When orthorhombic ScAlPAs (100) (space group Pmn21) (6.1 Å slab) is calculated with PBE, the valence band maximum below the vacuum level is 4.72 eV.
We ran r2SCAN on zincblende indium mononitride (110) (3.5 Å slab) and found that its E_vac − E_CBM is 4.20 eV. Experimentally, InN (P63mc) has an electron affinity of 5.7 eV.
When monoclinic W3Ge2Si4 (001) (space group C2/m) (13.5 Å slab) is calculated with rSCAN (remark: doubtful: it includes the strain energy of another functional's geometry), the E_surf is 2.76 J/m2.
We ran r2SCAN on tetragonal copper iron diselenide (space group P4/nmm) and found that its D(E) averaged from about 0.4 eV below to about 0.4 eV above E_F is 0.789 states/eV per atom.
We ran PBEsol on tetragonal Zn2C (001) (space group P42/mnm) (4.9 Å slab) and found that its D(E) averaged from about 0.2 eV below to about 0.2 eV above E_F is 0.621 states/eV per atom.
We ran vdW-DF-cx on N substituting for C in Si5C (space group I-4m2) (1 in 5) and found that its D(E) averaged from about 0.4 eV below to about 0.4 eV above E_F is 0.130 states/eV per atom.
When monoclinic ordered W0.5Mo0.5S2 (space group C2/m) is calculated with MACE-MPA-0+D3(BJ) (machine-learned potential), the volume is 18.0 Å^3/atom.
We ran r2SCAN on rocksalt lithium hydride (110) (5.7 Å slab) and found that its E_surf is 0.76 J/m2.
We ran PBEsol on YAlInN3 (space group P3m1) and found that its volume is 11.7 Å^3/atom.
We ran PBE+D3(BJ) on a 2D slab of monoclinic ScNbSe4 (space group P2/m) (1 monolayer) and found that its D(E) averaged from about 0.2 eV below to about 0.2 eV above E_F is 0.149 states/eV per atom.
When the (001) surface of S (space group Cmmm) (7.7 Å film) is calculated with LDA, the E_surf is 0.41 J/m2.
When rhombohedral Hf9Si9C16P2 (space group R3m) (dopants far apart) is calculated with r2SCAN, the a-axis lattice constant is 10.22 Å, the c-axis length is 16.57 Å and the d_min(P–P) is 5.497 Å.
We ran PBEsol on monoclinic NiPdSi2 (100) (space group P21) (9.0 Å slab) and found that its calculated bandgap is 0.00 eV.
When tetragonal LaFeSi (100) (space group P4/nmm) (4.0 Å slab) is calculated with vdW-DF-C09, the net spin moment is 0.31 μB per atom.
When hexagonal PtAg (11-20) (space group P-6m2) (4.2 Å slab) is calculated with PBE, the nearest-neighbor distance averaged over all atoms is 2.704 Å, the slab thickness between the outermost nuclei is 2.901 Å and the shortest interatomic distance is 2.530 Å.
We ran PBE on a substitutional N impurity at the O site (site 4 of 4) in monoclinic ordered Ge0.25Si0.75O2 (space group P2/m) (6.25% N doping) and found that its total spin moment m_s of the cell is 1 μB and its largest atomic spin magnetic moment is 0.546 μB.
We ran r2SCAN on trigonal tin(IV) oxide (0001) (space group P3221) (8.3 Å slab) and found that its valence band maximum below the vacuum level is 7.68 eV. Experimentally, SnO2 (rutile, P42/mnm) has an ionisation energy of 8.5 eV.
When monoclinic Pd3PtGeSi3 (space group Pm) is calculated with PET-MAD-S 1.6 (machine-learned potential), the isotropic shear modulus μ (Hill approximation) is 65.32 GPa, the VRH-averaged elastic modulus E is 170.7 GPa, the largest normal-mode wavenumber at the simulation cell's Brillouin-zone center is 369.9 cm⁻¹, the ΔH_mix relative to Pt4GeSi3 (Pm) and Pd4GeSi3 (Pm) is -11.70 meV per atom, the Poisson's ratio (Voigt–Reuss–Hill average) is 0.306 and the polycrystalline longitudinal elastic wave velocity v_l is 5.053 km s⁻¹.
We ran rev-vdW-DF2 on Cr substituting for W in WMoS2Te2 (space group P3m1) (1 in 4) (remark: doubtful) and found that its a-axis lattice constant is 3.340 Å, its c-axis length is 13.05 Å, its mean dopant-site bond length (CN = 6) is 2.510 Å and its relative variation of the volume per atom is -0.882 %.
We ran PBEsol on a substitutional Cd impurity at the Bi site in cubic Mg3Bi (space group Pm-3m) (12.5% Cd doping) and found that its a-axis lattice constant is 4.541 Å, its mean dopant-site bond length (CN = 12) is 3.110 Å and its relative variation of the volume per atom is -1.442 %.
When trigonal PbGe2Si3C6 (space group P31m) is calculated with PBEsol, the polycrystalline longitudinal elastic wave velocity v_l is 7.980 km s⁻¹, the polycrystalline transverse sound velocity is 4.913 km s⁻¹ and the Debye temperature from elastic constants is 706.0 K.
We ran PBE on NiB (space group Cmcm) and found that its D(E) averaged from about 0.2 eV below to about 0.2 eV above E_F is 0.284 states/eV per atom and its average Fermi velocity is 4.769 10⁵ m/s.
We ran optB88-vdW on monoclinic ordered CdS0.75Se0.25 (space group Cm) and found that its volume is 27.2 Å^3/atom.
When tetragonal LiTiO2 (space group P4/mmm) is calculated with PBEsol, the D(E) averaged from about 0.4 eV below to about 0.4 eV above E_F is 0.295 states/eV per atom.
We ran WC on orthorhombic VWGe2Si2 (010) (space group Cmmm) (4.0 Å slab) and found that its calculated bandgap is 0.00 eV.
We ran PBEsol on rhombohedral barium metatitanate (space group R3m) and found that its calculated widest gap in the density of states around E_F is 2.276 eV and its calculated energy gap between occupied and unoccupied states is 2.276 eV. In the lab, BaTiO3 (P4mm) shows a band gap of 3.3 eV (n-type).
We ran vdW-DF2 on C14 ZrOs2 (10-10) (13.4 Å slab) and found that its D(E) averaged from about 0.2 eV below to about 0.2 eV above E_F is 1.146 states/eV per atom.
We ran HSE06 on orthorhombic Pt3ZnO6 (space group Cmmm) and found that its calculated bandgap is 1.22 eV.
When orthorhombic germanium(II) selenide is calculated with PW91, the calculated E_g^dir is 0.893 eV. Experimentally, GeSe (Pnma) has a smallest direct gap of 1.21 eV (orthorhombic layered, 300 K, photoreflectance).
When the (11-20) surface of Al3BAs4 (space group R3m) (5.8 Å film) is calculated with HSE06, the E_vac − E_CBM is 4.52 eV.
When a substitutional As impurity at the S site (next to 3 Cd and 1 Zn) in trigonal CdZnSSe (space group P3m1) (1 out of 8) is calculated with MACE-MPA-0+D3(BJ) (machine-learned potential), the ΔE_sub is 1.99 eV.
When cubic lead(II) zirconate is calculated with r2SCAN, the volume is 14.4 Å^3/atom. Experimentally, PbZrO3 (Pbam) has a volume of 14.25 Å³/atom (300 K, diffraction).